Compound & Symmetry & System & Functional & Remark & Result & observed \\
\hline
BeTeO$_{4}$ & I-4, No. 82 & - & LAK & - & calculated lowest direct band-gap energy E$_{dir}$ 3.807 eV & - \\
ScF3 & Pm-3m & - & GGA-PBE & doubtful & harmonic average of the effective mass of holes over crystal directions 3.462 m_0 & - \\
HgZnSeTe & P3m1, No. 156 & - & DFT-LDA & without LO-TO splitting & top zone-centre optical mode 199 cm^-1 & - \\
HfTiS$_{4}$ & P-4m2, No. 115 & - & GGA-PBEsol & - & ΔE$_{f}$ -1.2 eV atom⁻¹ & - \\
Ga$_{2}$CO & P-6m2, No. 187 & - & DFT-LDA & - & ΔE$_{f}$ -0.5 eV atom⁻¹ & - \\
GeBi$_{2}$Te$_{4}$ & - & atomically thin sheet, biaxial in-plane strain ε = +1% & vdW-DF-cx & doubtful & E$_{vac}$ − E$_{CBM}$ 5.1 eV & - \\
gallium nitride & - & - & GFN1-xTB (tight binding) & - & E − E$_{ZB}$ 10.84 meV per atom & - \\
AlWCo$_{6}$ & P-6m2, No. 187 & - & r²SCAN & doubtful: it includes the strain energy of another functional's geometry & ΔE$_{f}$ 0.0 eV atom⁻¹ & - \\
gallium arsenide & - & uniaxially strained by -1.5% along [111] & revPBE & - & lowest ω$_{opt}$(Γ) (< 0 if imaginary) 253.2 cm^-1 & - \\
B20 ruthenium monosilicide & - & under 4.5 GPa & GGA-PBE & - & mean atomic volume 13 Å³/atom & - \\
TiTaAl4 & Imma & - & MACE-MPA-0 (machine-learned potential) & - & lowest ω$_{opt}$(Γ) (< 0 if imaginary) 83.79 cm^-1 & - \\
Sr2RuSnO6 & #124 & - & GGA-PBE & - & mass density 6.199 g cm⁻³; average nearest-neighbor distance 2.138 Å; unit-cell parameter a 5.679 Å; unit cell dimension c 8.156 Å & - \\
In$_{2}$Ga$_{2}$Al$_{3}$As$_{7}$ & I-4m2, No. 119 & - & r²SCAN & - & harmonic average of the effective mass of holes over crystal directions 0.172 m_0 & - \\
indium fluoride & R-3c, No. 167 & - & GGA-PBEsol & - & mean atomic volume 15 Å³/atom & volume = 15.19 Å³/atom (diffraction) \\
IrMoO$_{5}$ & Pmma, No. 51 & - & PET-MAD-S 1.6 (machine-learned potential) & - & B$_{0}$ 210 GPa & - \\
Sn$_{2}$Ge$_{2}$S$_{4}$TeSe$_{3}$ & - & atomically thin sheet, biaxial in-plane strain ε = -0.8% & DFT-LDA & doubtful & work function φ 5.6 eV & - \\
rutile niobium dioxide & P4$_{2}$/mnm, No. 136 & - & LAK & doubtful: it includes the strain energy of another functional's geometry & ΔE$_{f}$ -2.9 eV atom⁻¹ & formation enthalpy = -797 kJ/mol (rutile type) \\
Cd2HgZnSe4 & P3m1 & - & SevenNet-0 (machine-learned potential) & - & ΔE$_{f}$ -0.5 eV atom⁻¹ & - \\
TiNbMo$_{2}$ & Imm2, No. 44 & uniaxially strained by -0.8% along [100] & r²SCAN & - & unit-cell parameter a 3.162 Å; b lattice parameter 4.470 Å; unit cell dimension c 9.208 Å; mass density 8.488 g cm⁻³; average nearest-neighbor distance 2.708 Å; minimum first-shell coordination distance d$_{min}$ of Ti 2.740 Å & - \\
HFeO$_{2}$ & Pmn2$_{1}$, No. 31 & under +2.25% shear between [100] and [001] & DFT-LDA & - & net magnetization 0.2 μB per atom & - \\
PdCuSnBi & Pmm2, No. 25 & - & PET-OMat-S (machine-learned potential) & - & B$_{0}$ 78 GPa & - \\
SbB$_{5}$N$_{6}$ & P3m1, No. 156 & - & MACE-MPA-0 (machine-learned potential) & - & c$_{44}$ 41.91 GPa & - \\
ZrTi$_{2}$NiSi$_{4}$ & Pm, No. 6 & - & PET-OMat-S (machine-learned potential) & - & B$_{0}$ 117 GPa & - \\
Ba2TiSnO6 & Amm2 & - & GGA-PBEsol & doubtful & harmonic average of the effective mass of holes over crystal directions 1.074 m_0 & - \\
Ca2ZnN2 & I4/mmm & -2.4% uniaxial strain along [110] & optB88-vdW & - & calculated E$_{g}$ 0.7 eV & unstrained Ca2ZnN2 (crystalline Ca2ZnN2, I4/mmm): band gap = 1.6 eV (powder) \\
willemite-II silicon nitride & - & uniaxially strained by -2% along [111] & GGA-PBEsol & - & calculated lowest direct band-gap energy E$_{dir}$ 3.960 eV & unstrained Si3N4 (c (cubic), Fd-3m): band gap = 4.8 eV \\
SnSi$_{3}$ & Pmma, No. 51 & uniaxially strained by +4.5% along [010], zero transverse strain & SevenNet-0 (machine-learned potential) & - & strain energy per atom 14.70 meV per atom; uniaxial normal stress (compression negative) 4.337 GPa & - \\
strontium nitride chloride & R-3m, No. 166 & - & GGA-PBE & - & lowest ω$_{opt}$(Γ) (< 0 if imaginary) 102.0 cm^-1; one-third of the trace of the high-frequency dielectric tensor 4.676; direction-averaged n(0) 2.163 & - \\
Ti$_{8}$C$_{5}$ & R-3m, No. 166 & - & r²SCAN & - & density of states within about 0.4 eV of the Fermi energy 0.457 states/eV per atom & - \\
B2 nickel monoaluminide & - & - & GGA-PBEsol & - & mass density 6.062 g cm⁻³; average nearest-neighbor distance 2.479 Å; unit-cell parameter a 2.863 Å; average Ni-site bond length (12 nearest neighbors) 2.607 Å & density = 5.86 g/cm³, a = 2.881 Å (B2) \\
tetragonal europium orthovanadate & I4$_{1}$/amd, No. 141 & - & r²SCAN & doubtful & density of states within about 0.4 eV of the Fermi energy 0.538 states/eV per atom; spin polarization near the Fermi level 99.47 % & - \\
HfZrTi$_{2}$O$_{8}$ & Cmm2, No. 35 & uniaxially strained by +0.5% along [100] & GGA-PBEsol & - & harmonic average of the effective mass of holes over crystal directions 2.560 m_0; strain energy per atom 0.352 meV per atom; uniaxial normal stress (compression negative) 1.906 GPa & - \\